Simulation summary

Task: estimate the HSE06 result for the barium titanium ruthenium oxide Ba₂TiRuO₆ [Fm3̄m].
Answer: calculated bandgap energy 0.0 eV

Q: What does r2SCAN give for tungsten dioxide [P6₃/mmc]?
A: The calculated bandgap energy is 1.0 eV.

Q: What does HSE06@PBE give for pyrite-type RuS2 [Pa-3] (-3% uniaxial strain along [111])?
A: The calculated bandgap energy is 1.5 eV.
Measurements on unstrained RuS2 (Pa-3) find a band gap of 1.4 eV.

Q: What does HSE06 give for the copper indium gallium oxide Cu₂InGaO₄ [P3̄m1] (P = 3 GPa)?
A: The calculated bandgap energy is 1.9 eV.

Q: What does HSE06@PBE give for Sn3SSe5 [R3] (-0.75% biaxial strain in the (0001) plane)?
A: The calculated bandgap energy is 1.1 eV.
In the lab, unstrained Sn3SSe5 (alloy, P-3m1) shows an optical gap of 1.41 eV (300 K, piezoreflectance).

Task: estimate the SCAN result for the lead zirconium tin oxide Pb₂ZrSnO₆ [I4mm].
Answer: calculated bandgap energy 2.7 eV

Task: estimate the GW (G0W0@PBEsol) result for Sc3BN4 [P3m1].
Answer: calculated bandgap energy 2.9 eV

Task: estimate the GW (G0W0@PBE) result for B₃SbAs₂ [Imm2].
Answer: calculated bandgap energy 1.4 eV

Task: estimate the PBE+D3(BJ) result for Bi₂Sb₄SeTe₈ [Cm] (remark: doubtful: the gap is so narrow that the bands may be crossed or inverted).
Answer: calculated bandgap energy 0.1 eV

Q: What does HSE06 give for BaSrFeBiO6 [F-43m] (at 6 GPa) (remark: not the ground state)?
A: The calculated bandgap energy is 0.0 eV.

Q: What does PBEsol give for intermetallic Os₂InZn₄Ga [R3̄m]?
A: The calculated bandgap energy is 0.0 eV.

Task: estimate the HSE06 result for Mg2Ge2N3Cl3 [R3] (+2.4% biaxial strain in the (10-10) plane).
Answer: calculated bandgap energy 2.9 eV

Q: What does GLLB-SC give for wurtzite magnesium sulfide (-0.8% (0001) biaxial strain)?
A: The calculated bandgap energy is 6.4 eV.

Task: estimate the HSE06 result for hexagonal tungsten disilicide (-3% (0001) biaxial strain).
Answer: calculated bandgap energy 0.7 eV
When WSi2 (hexagonal, P6222) is measured, the band gap is 0.4 eV (film, from temperature dependence of resistivity, resistivity versus temperature).

Q: What does HSE06@PBE give for Sn₂GeSiO₈ [I4̄] (-0.8% (110) biaxial strain)?
A: The calculated bandgap energy is 3.4 eV.

Q: What does HSE06@PBE give for Cd₄Se₃Te [Cm] (+1.12% [010]/[100] shear strain)?
A: The calculated bandgap energy is 1.0 eV.

Task: estimate the GFN1-xTB (tight binding) result for the titanium molybdenum rhenium sulfide TiMo₂ReS₈ [Imm2] (remark: doubtful: it relaxed to a cell whose proportions differ from the given one's by over 8%).
Answer: calculated bandgap energy 0.0 eV

Task: estimate the PBEsol result for BaSrTi2O6 [Fm-3m].
Answer: calculated bandgap energy 1.8 eV
As measured, Ba0.5Sr0.5TiO3 (alloy, Pm-3m) has an optical gap of 3.96 eV (film).

Q: What does PW91 give for tantalum carbide [P6₃/mmc]?
A: The calculated bandgap energy is 0.0 eV.

Q: What does PBEsol give for PbSi5Ge6 [C2]?
A: The calculated bandgap energy is 0.3 eV.

Task: estimate the HSE06 result for rhombohedral double perovskite Ba₂BiSbO₆.
Answer: calculated bandgap energy 2.8 eV

Q: What does HSE06 give for GeSi3 [P-4m2]?
A: The calculated bandgap energy is 0.9 eV.

Q: What does r2SCAN give for Cd₃ZnSe₂Te₂ [Cm] (uniaxially strained by -3% along [001])?
A: The calculated bandgap energy is 1.1 eV.

Q: What does PBEsol give for NaBiSeTe [P3m1]?
A: The calculated bandgap energy is 1.0 eV.

Task: estimate the HSE06 result for lanarkite (Pb₂SO₅).
Answer: calculated bandgap energy 4.4 eV

Task: estimate the HSE06 result for an ultrathin sheet of Zr₂Pt₂Te₃Se₅ (remark: doubtful: the step to a band edge, which was taken from another method's bands, may not hold here).
Answer: calculated bandgap energy 0.4 eV

Task: estimate the GW (G0W0@PBE) result for GaAl₂PAs₂ [P3m1] (P = 0.5 GPa).
Answer: calculated bandgap energy 1.7 eV

Q: What does PBE0@PBE give for the lithium hafnium oxide Li₈HfO₆ [R3̄] (+2.4% biaxial strain parallel to (112̄0), zero out-of-plane strain)?
A: The calculated bandgap energy is 7.7 eV.

Q: What does GLLB-SC give for the indium gallium aluminum nitride In₂GaAlN₄ [I4̄]?
A: The calculated bandgap energy is 1.8 eV.

Q: What does PBE give for Si₈CGe₇ [Amm2] (uniaxially strained by +1% along [100])?
A: The calculated bandgap energy is 0.0 eV.

Task: estimate the PBEsol result for Na2Mn2AsSb [P4mm] (-1.2% uniaxial strain along [110]).
Answer: calculated bandgap energy 0.2 eV

Task: estimate the PBEsol result for intermetallic PtNi₃Al₄ [P4/mmm] (+5.4% [001]/[110] shear strain).
Answer: calculated bandgap energy 0.0 eV